First-principles data

Crystal  Symmetry  Case  Method  Result  experiment
GeP  R3m  sheet, 1 layer  DFT (PBEsol)  theoretical smallest direct gap 2.174 eV  bulk GeP (C2/m): band gap = 0.9 eV
MnRhNiGa  F-43m  (110) surface, 4.2 Å film  DFT (r2SCAN)  magnetic moment 1.18 μB/atom  -
AuInSb  F-43m  -  DFT (r2SCAN)  lattice constant a 6.719 Å  -
Ba2DySbO6  Fm-3m  -  MS0  magnetic moment 0.50 μB/atom  -